MACE-MPA-0+D3(BJ) (machine-learned potential) predicts that KBH8O7 (space group P-1) has a polycrystalline shear modulus in the Voigt-Reuss-Hill approximation of 6.17 GPa, a Hill-averaged Young's modulus of 16.86 GPa and a Poisson's ratio (Voigt–Reuss–Hill average) of 0.366.
PET-MAD-S 1.6+D3(BJ) (machine-learned potential) gives TiSi4C5 (space group R3m) a polycrystalline shear modulus in the Voigt-Reuss-Hill approximation of 136.8 GPa, a Hill-averaged Young's modulus of 334.5 GPa, an elastic tensor component C11 of 431.2 GPa, an elastic tensor component C12 of 109.0 GPa, an elastic tensor component C13 of 63.83 GPa and an elastic tensor component C33 of 474.9 GPa.
SevenNet-0 (machine-learned potential) predicts that LaLiCs2F6 (space group Fm-3m) has a polycrystalline shear modulus in the Voigt-Reuss-Hill approximation of 9.18 GPa, a Hill-averaged Young's modulus of 25.19 GPa, an elastic tensor component C11 of 36.32 GPa, an elastic tensor component C12 of 31.06 GPa, an elastic tensor component C44 of 19.72 GPa and a Poisson's ratio (Voigt–Reuss–Hill average) of 0.372.
MACE-MPA-0 (machine-learned potential) gives Co3Pt3Fe2 (space group P4mm) a polycrystalline shear modulus in the Voigt-Reuss-Hill approximation of 93.50 GPa, a Hill-averaged Young's modulus of 245.6 GPa, an elastic tensor component C11 of 306.9 GPa, an elastic tensor component C12 of 170.2 GPa, an elastic tensor component C13 of 182.3 GPa and an elastic tensor component C33 of 289.2 GPa.
PET-MAD-S 1.6+D3(BJ) (machine-learned potential) gives In2GaSbAs2 (space group I-4m2) a polycrystalline shear modulus in the Voigt-Reuss-Hill approximation of 27.15 GPa, a Hill-averaged Young's modulus of 69.90 GPa, an elastic tensor component C11 of 94.54 GPa, an elastic tensor component C12 of 25.85 GPa, an elastic tensor component C13 of 42.42 GPa and an elastic tensor component C33 of 82.19 GPa.
optB88-vdW predicts that platinum disulfide (PtS2) (space group P-3m1) (remark: doubtful: it relaxed to a cell whose proportions differ from the given one's by over 8%) has a polycrystalline shear modulus in the Voigt-Reuss-Hill approximation of 34.78 GPa, a Hill-averaged Young's modulus of 84.93 GPa, an elastic tensor component C11 of 194.9 GPa, an elastic tensor component C12 of 58.37 GPa and an elastic tensor component C13 of 27.28 GPa.
SevenNet-l3i5 (machine-learned potential) predicts that YLuO3 (space group P3m1) has a polycrystalline shear modulus in the Voigt-Reuss-Hill approximation of 35.35 GPa, a Hill-averaged Young's modulus of 98.06 GPa, an elastic tensor component C11 of 251.3 GPa, an elastic tensor component C12 of 148.5 GPa, an elastic tensor component C13 of 96.30 GPa and an elastic tensor component C33 of 169.3 GPa.
PBEsol predicts that chalcopyrite copper gallium sulfide has a polycrystalline shear modulus in the Voigt-Reuss-Hill approximation of 36.56 GPa, a Hill-averaged Young's modulus of 96.46 GPa, an elastic tensor component C11 of 118.4 GPa, an elastic tensor component C12 of 73.31 GPa, an elastic tensor component C13 of 74.13 GPa and an elastic tensor component C33 of 119.7 GPa.
PET-OMat-S (machine-learned potential) gives NiW3 (space group Pm-3m) a polycrystalline shear modulus in the Voigt-Reuss-Hill approximation of 62.99 GPa, a Hill-averaged Young's modulus of 175.9 GPa, an elastic tensor component C11 of 300.9 GPa, an elastic tensor component C12 of 273.0 GPa and an elastic tensor component C44 of 149.6 GPa.
PET-MAD-S 1.6 (machine-learned potential) gives Al2InP3 (space group P3m1) (on the lattice of InAl2As3) a polycrystalline shear modulus in the Voigt-Reuss-Hill approximation of 38.01 GPa, a Hill-averaged Young's modulus of 90.90 GPa, an elastic tensor component C11 of 105.6 GPa, an elastic tensor component C12 of 25.47 GPa, an elastic tensor component C13 of 17.66 GPa and an elastic tensor component C33 of 115.4 GPa.
MACE-MPA-0 (machine-learned potential) gives ZnCdSeO (space group I212121) a polycrystalline shear modulus in the Voigt-Reuss-Hill approximation of 20.84 GPa, a Hill-averaged Young's modulus of 57.02 GPa, a Poisson's ratio (Voigt–Reuss–Hill average) of 0.368, a polycrystalline P-wave velocity of 4.139 km s⁻¹, a S-wave velocity of the polycrystalline material of 1.893 km s⁻¹ and a ΘD (elastic) of 236.1 K.
r2SCAN gives antifluorite Mg2Ge (space group Fm-3m) a polycrystalline shear modulus in the Voigt-Reuss-Hill approximation of 49.35 GPa, a Hill-averaged Young's modulus of 114.5 GPa, an elastic tensor component C11 of 124.3 GPa, an elastic tensor component C12 of 22.13 GPa and an elastic tensor component C44 of 48.22 GPa. Experiment gives it a shear modulus of 46.8 GPa (Voigt average from measured stiffnesses), a C11 of 117.9 GPa, a C12 of 23 GPa (sound velocities) and a C44 of 46.5 GPa.
PBE predicts that α-quartz germanium dioxide (space group P3221) has a polycrystalline shear modulus in the Voigt-Reuss-Hill approximation of 25.74 GPa, a Hill-averaged Young's modulus of 62.93 GPa, an elastic tensor component C11 of 58.66 GPa, an elastic tensor component C12 of 20.60 GPa and an elastic tensor component C13 of 23.84 GPa. Experimentally, it has a C11 of 64 GPa (single crystal, Brillouin scattering), a C12 of 25.1 GPa (single crystal, Brillouin scattering) and a C13 of 32 GPa (single crystal, Brillouin scattering). Experimentally, GeO2 (amorphous, vitreous) has a shear modulus of 18.1 GPa (298 K) and a Young's modulus of 43.3 GPa (298 K).
PET-OMat-S (machine-learned potential) gives RuIrSi4 (space group P4/mmm) a polycrystalline shear modulus in the Voigt-Reuss-Hill approximation of 46.23 GPa, a Hill-averaged Young's modulus of 127.3 GPa, an elastic tensor component C11 of 246.7 GPa, an elastic tensor component C12 of 120.7 GPa, an elastic tensor component C13 of 149.2 GPa and an elastic tensor component C33 of 225.3 GPa.
CHGNet 0.3.0 (machine-learned potential) predicts that fluorite-type purple plague has a polycrystalline shear modulus in the Voigt-Reuss-Hill approximation of 4.81 GPa, a Hill-averaged Young's modulus of 14.23 GPa, an elastic tensor component C11 of 113.2 GPa, an elastic tensor component C12 of 101.8 GPa, an elastic tensor component C44 of 4.30 GPa and a Poisson's ratio (Voigt–Reuss–Hill average) of 0.477.
Stillinger-Weber (force field) gives Hg2Zn2S3Se (space group P3m1) a polycrystalline shear modulus in the Voigt-Reuss-Hill approximation of 27.44 GPa, a Hill-averaged Young's modulus of 73.64 GPa, an elastic tensor component C11 of 114.8 GPa, an elastic tensor component C12 of 59.00 GPa, an elastic tensor component C13 of 56.58 GPa and an elastic tensor component C33 of 124.7 GPa.
PBE gives half-Heusler lithium zinc arsenide (space group F-43m) a polycrystalline shear modulus in the Voigt-Reuss-Hill approximation of 40.22 GPa, a Hill-averaged Young's modulus of 96.92 GPa, an elastic tensor component C11 of 101.4 GPa, an elastic tensor component C12 of 31.40 GPa and an elastic tensor component C44 of 44.14 GPa.
PET-OMat-S (machine-learned potential) predicts that MgCd3S3Se (space group P3m1) has a polycrystalline shear modulus in the Voigt-Reuss-Hill approximation of 16.91 GPa, a Hill-averaged Young's modulus of 45.68 GPa, an elastic tensor component C11 of 74.60 GPa, an elastic tensor component C12 of 42.38 GPa, an elastic tensor component C13 of 35.83 GPa and an elastic tensor component C33 of 81.57 GPa.
MACE-MPA-0 (machine-learned potential) gives Mn2Na2PAs (space group P4mm) (remark: doubtful: it relaxed to a cell whose proportions differ from the given one's by over 8%) a polycrystalline shear modulus in the Voigt-Reuss-Hill approximation of 27.07 GPa, a Hill-averaged Young's modulus of 63.94 GPa, a Poisson's ratio (Voigt–Reuss–Hill average) of 0.181, a polycrystalline P-wave velocity of 4.165 km s⁻¹, a S-wave velocity of the polycrystalline material of 2.600 km s⁻¹ and a ΘD (elastic) of 324.9 K.
MACE-MPA-0 (machine-learned potential) gives Al2TiLa3O9 (space group P4/mmm) a polycrystalline shear modulus in the Voigt-Reuss-Hill approximation of 109.9 GPa, a Hill-averaged Young's modulus of 278.4 GPa, an elastic tensor component C11 of 337.9 GPa, an elastic tensor component C12 of 132.2 GPa, an elastic tensor component C13 of 136.8 GPa and an elastic tensor component C33 of 306.2 GPa.
PBEsol predicts that Sr2GaVO6 (space group Fm-3m) has a polycrystalline shear modulus in the Voigt-Reuss-Hill approximation of 102.2 GPa, a Hill-averaged Young's modulus of 257.4 GPa, an elastic tensor component C11 of 292.5 GPa, an elastic tensor component C12 of 120.8 GPa and an elastic tensor component C44 of 114.9 GPa.
PET-OMat-S (machine-learned potential) predicts that indium antimonide (InSb) (space group P63/mmc) has a polycrystalline shear modulus in the Voigt-Reuss-Hill approximation of 5.94 GPa, a Hill-averaged Young's modulus of 17.04 GPa and an energy relative to zinc blende of 163.5 meV per atom. Experiment gives InSb (F-43m) a shear modulus of 23 GPa (isotropic average). Experiment gives InSb (zincblende, F-43m) a Young's modulus of 61.9 GPa (isotropic polycrystal average).
WC predicts that cubic perovskite MgAgF3 has a polycrystalline shear modulus in the Voigt-Reuss-Hill approximation of 39.78 GPa, a Hill-averaged Young's modulus of 103.7 GPa, an elastic tensor component C11 of 161.5 GPa, an elastic tensor component C12 of 50.83 GPa and an elastic tensor component C44 of 31.82 GPa.
r²SCAN+D3(BJ) predicts that rock salt strontium sulfide has a polycrystalline shear modulus in the Voigt-Reuss-Hill approximation of 36.29 GPa, a Hill-averaged Young's modulus of 89.07 GPa, an elastic tensor component C11 of 127.1 GPa, an elastic tensor component C12 of 18.07 GPa and an elastic tensor component C44 of 27.48 GPa.